| Crystal | Space group | Theory | Result | experiment |
|---|---|---|---|---|
| Cu$_2$CsI$_3$ | Cmcm, orthorhombic | r2SCANh | calculated lowest direct bandgap 3.12 eV; theoretical density 4.92 g/cm^3 | density 5.01 g/cm³ (single crystal) |
| AgAl2Cl7 | C2 | HSE06 hybrid DFT | calculated lowest direct bandgap 5.44 eV | - |
| double perovskite NbLuCa2O6 | - | HSE06 hybrid DFT | calculated lowest direct bandgap 5.01 eV | - |
| Co$_3$Mg$_2$O$_5$ | P$\bar{1}$, triclinic | r2SCAN+U | calculated lowest direct bandgap 2.90 eV | - |
| CaLiF$_3$ | R3c, rhombohedral | HSE06 hybrid DFT | calculated lowest direct bandgap 9.57 eV | - |
| V$_2$OF$_3$ | P2$_1$, monoclinic | r2SCAN+U | calculated lowest direct bandgap 0.20 eV | - |
| t-VLaO$_4$ | - | HSE06 hybrid DFT | calculated lowest direct bandgap 4.61 eV | - |
| MoMgO$_4$ | F$\bar{4}$3m, cubic | DFT (PBE) | calculated lowest direct bandgap 4.52 eV | MoMgO4 (C2/m): band gap 4.97 eV (single crystal, optical absorption edge) |
| Al$_2$SrP$_2$ | P6$_3$/mmc, hexagonal | HSE06 hybrid DFT | calculated lowest direct bandgap 2.04 eV | - |
| ScBiO$_3$ | Pnma, orthorhombic | r2SCANh | calculated lowest direct bandgap 4.10 eV; calculated band gap with SOC 3.58 eV; theoretical density 7.72 g/cm^3; formation energy with respect to competing phases 45 meV per atom | - |
| SrKP | P6$_3$/mmc, hexagonal | LAK | calculated lowest direct bandgap 1.71 eV | - |
| MnZn$_4$O$_2$N$_3$ | P1, triclinic | HSE06 hybrid DFT | calculated lowest direct bandgap 2.23 eV | - |
| VCu$_3$O$_4$ | I$\bar{4}$2m, tetragonal | r2SCAN+U | calculated lowest direct bandgap 0.54 eV | optical gap 1.17 eV (roughly, at an unstated temperature, by diffuse reflectance, on a powder) |
| RbTiI3 | P63/mmc | r2SCAN+rVV10 | calculated lowest direct bandgap 0.73 eV | - |
| KAs$_4$O$_6$Br | P6/mmm, hexagonal | HSE06 hybrid DFT | calculated lowest direct bandgap 4.59 eV | - |
| Os$_3$As$_2$P$_4$ | P2/m, monoclinic | HSE06 hybrid DFT | calculated lowest direct bandgap 1.72 eV; calculated band gap with SOC 1.29 eV | - |
| YbBr$_2$ | Pnma, orthorhombic | HSE06 hybrid DFT | calculated lowest direct bandgap 3.30 eV | - |
| ZnCsSb | P$\bar{6}$m2, hexagonal | HSE06 hybrid DFT | calculated lowest direct bandgap 1.29 eV | - |
| scheelite-type VScO$_4$ | I4$_1$/a, tetragonal | HSE06 hybrid DFT | calculated lowest direct bandgap 3.98 eV | VScO4 (I41/amd): optical gap 3.49 eV (77 K, lowest band of the luminescence excitation spectrum) |
| Be$_2$MgO$_3$ | Pca2$_1$, orthorhombic | HSE06 hybrid DFT | calculated lowest direct bandgap 6.61 eV | - |
| PbRbF$_3$ | Pnma, orthorhombic | HSE06 hybrid DFT | calculated lowest direct bandgap 5.92 eV | - |
| Bi$_2$AgO$_2$Br$_3$ | I4/mmm, tetragonal | r2SCANh | calculated lowest direct bandgap 2.58 eV; theoretical density 7.27 g/cm^3 | - |
| ordered K$_{0.5}$Na$_{2.5}$Bi | R$\bar{3}$m, rhombohedral | r2SCAN+rVV10 | calculated lowest direct bandgap 0.42 eV | - |
| PdNiTl$_2$F$_6$ | Fm$\bar{3}$m, cubic | DFT (PBE) | calculated lowest direct bandgap 0.83 eV | - |
| CaNaP | P4/nmm, tetragonal | HSE06 hybrid DFT | calculated lowest direct bandgap 2.10 eV | - |
| Rb2GeAs2 | Ibam | HSE06 hybrid DFT | calculated lowest direct bandgap 1.91 eV | - |
| MgTl$_2$SiTe$_4$ | I$\bar{4}$2m, tetragonal | HSEsol | calculated lowest direct bandgap 0.90 eV; theoretical density 6.63 g/cm^3; formation energy with respect to competing phases -17 meV per atom | - |
| IrPSe | R3 | HSE06+D3 | calculated lowest direct bandgap 3.00 eV; calculated band gap with SOC 2.06 eV; theoretical density 10.62 g/cm^3; formation energy with respect to competing phases -179 meV per atom | IrPSe (pyrite-type derivative): density 10.3 g/cm³ (298 K, ordered, X-ray density) |
| Gd$_3$Sr$_2$Rb$_3$O$_8$ | R$\bar{3}$m, rhombohedral | DFT (PBE) | calculated lowest direct bandgap 2.94 eV | - |
| MnSb$_2$O$_4$ | P4$_2$/mbc, tetragonal | r2SCAN meta-GGA | calculated lowest direct bandgap 1.30 eV | band gap 2.65 eV (optical band gap) |
| CsRu2Se3 | Cmcm | r2SCANh | calculated lowest direct bandgap 1.07 eV; theoretical density 5.67 g/cm^3 | - |
| Cs3TlBr6 | R-3c | HSE06 hybrid DFT | calculated lowest direct bandgap 2.29 eV | - |